According to GGA-PBEsol, cubic germanium telluride has a volume per atom of 25.7 Å^3/atom. Experimentally, it has a volume of 27.27 Å³/atom (diffraction).
At the SevenNet-l3i5 (machine-learned potential) level, chalcopyrite silver gallium selenide (No. 122) shows a volume per atom of 25.9 Å^3/atom. Measurements on it find a volume of 24.26 Å³/atom (diffraction).
According to PET-OMAD-S (machine-learned potential), zincblende magnesium selenide has a volume per atom of 26.2 Å^3/atom.
At the GGA-PBE level, langasite-type Ba3Zn3P2TeO14 shows a volume per atom of 15.0 Å^3/atom. In experiments on it, the volume is 14.28 Å³/atom (293 K, diffraction).